Calculated properties

- TaMo3S6Se2 (Pm): PBE+D3(BJ) mean atomic volume 18 Å³/atom
- Ta2Si3C5 (R3m): PBE density of states N(E) averaged over approximately EF ± 0.2 eV 0.280 states/eV per atom
- Mg2CdO3 (Immm), +3% (001) biaxial strain: optB88-vdW mean atomic volume 12 Å³/atom
- TaNbRu2 (P4/mmm), +0.75% (001) biaxial strain: PBEsol+SOC density of states N(E) averaged over approximately EF ± 0.2 eV 0.886 states/eV per atom
- InGa2N3 (Cm), ordered Cm structure with 50% unlike-atom pairs: HSE06@PBE theoretical band gap 1.8 eV
- Ti6InSb (P-6m2), under 7.5 GPa: SevenNet-0 (machine-learned potential) mean atomic volume 17 Å³/atom
- Ga2NP (P3m1), -3% (0001) biaxial strain: revPBE density of states at the Fermi energy 0.114 states/eV per atom
- Gd2HfCu9 (R-3m): PBE+U heat of formation -0.1 eV per atom
- NaLiSe2 (P-6m2): LDA ΔE vs. P63/mmc order -0.435 meV per atom
- Rb4CoVO6 (Amm2): r²SCAN max. atomic spin moment ms 2.890 Bohr magnetons
- MgO (Fm-3m): SevenNet-l3i5 (machine-learned potential) bulk modulus B 134 GPa [measured: bulk modulus 160 GPa (NaCl-type cubic, powder, 300 K, synchrotron XRD in diamond-anvil cell)]
- Mn3CoNi8 (Pmmm): PET-OMat-S (machine-learned potential) heat of formation -0.1 eV per atom
- Li2HfWO6 (R3), [0001] axis strained uniaxially by -1.5%: r²SCAN theoretical direct gap Eg,dir 3.442 eV
- Pb2GeTe3 (P3m1): MACE-MPA-0 (machine-learned potential) (remark: doubtful) mean atomic volume 33 Å³/atom
- MgZnO2 (P4/mmm), -1.5% (100) biaxial strain: PBE mean atomic volume 10 Å³/atom
- Cd2Zn2TeSe3 (Fmm2): r2SCAN0 theoretical band gap 2.5 eV
- LiBiS3 (R-3c): SevenNet-l3i5 (machine-learned potential) (remark: doubtful: it relaxed to a cell whose proportions differ from the given one's by over 8%) mean atomic volume 23 Å³/atom
- h-BN (P63/mmc), +1.5% biaxial strain in the (0001) plane: GFN1-xTB (tight binding) mean atomic volume 9 Å³/atom [measured: unstrained BN (P63/mmc): volume 9.04 Å³/atom (diffraction)]
- TiO2 (Fd-3m): PBE unit-cell edge length a 8.404 Å, crystallographic density Dx 1.788 g/cm3, mean distance to the closest neighbouring atom 1.820 Å, minimum first-shell distance around Ti 1.820 Å, maximum distance from Ti to its first-shell neighbors 1.820 Å [measured: TiO2 (rutile, P42/mnm): density 4.2 g/cm³]
- TaSi2C3 (Imm2), +3% (001) biaxial strain: optB88-vdW density of states N(E) averaged over approximately EF ± 0.2 eV 0.220 states/eV per atom
- Pb2HfZrO6 (P4/mmm), lattice fixed to that of Pb2HfTiO6: PBE electron band mass 0.26 m_e
- LiSbO2 (R-3m): PBE mean atomic volume 13 Å³/atom
- TaVO5 (Pmn2_1), -0.8% (010) biaxial strain: PET-OMAD-S+D3(BJ) (machine-learned potential) softest optical mode frequency at q = 0 (negative if unstable) 15.11 cm-1
- WMoSe4, 2D sheet, isotropic in-plane strain of +2%: PBEsol hole effective mass (harmonic mean over directions) 0.495 m_e, energy relative to the unstrained structure 10.58 meV per atom, mean in-plane 2D stress (positive = tensile) 2.722 N/m
- GeSc2Se2Te2 (I-4m2), [100] axis strained uniaxially by +2.25%: r²SCAN lattice constant c 11.56 Å, crystallographic density Dx 5.048 g/cm3, mean distance to the closest neighbouring atom 2.790 Å, minimum first-shell distance around Se 2.734 Å, maximum distance from Se to its first-shell neighbors 2.904 Å, average transverse strain -0.274 %
- VOS (Pmn2_1): r2SCAN+rVV10 density of states N(E) averaged over approximately EF ± 0.2 eV 0.337 states/eV per atom, DOS spin polarization near EF 86.43 %, max. atomic spin moment ms 1.212 Bohr magnetons
- YScAuGa (P-43m): PET-OMAD-S (machine-learned potential) heat of formation -0.7 eV per atom
- CrTaO4 (Pmn2_1), ferromagnetic: PBEsol unit-cell edge length a 3.032 Å, lattice constant b 9.926 Å, lattice constant c 4.704 Å, crystallographic density Dx 6.967 g/cm3, mean distance to the closest neighbouring atom 1.907 Å
- NbPO5 (C2/c): HSE06 theoretical direct gap Eg,dir 4.312 eV
- Fe5CoTe6 (P-3m1): PBEsol (remark: doubtful: it includes the strain energy of another functional's geometry) heat of formation 0.0 eV per atom
- TiSiO4 (Cmmm): CHGNet 0.3.0 (machine-learned potential) (remark: without LO-TO splitting) highest phonon wavenumber at q = 0 (without LO–TO splitting) 853 cm-1
- HfZrTiN3 (P3m1): r²SCAN density of states N(E) averaged over approximately EF ± 0.2 eV 0.340 states/eV per atom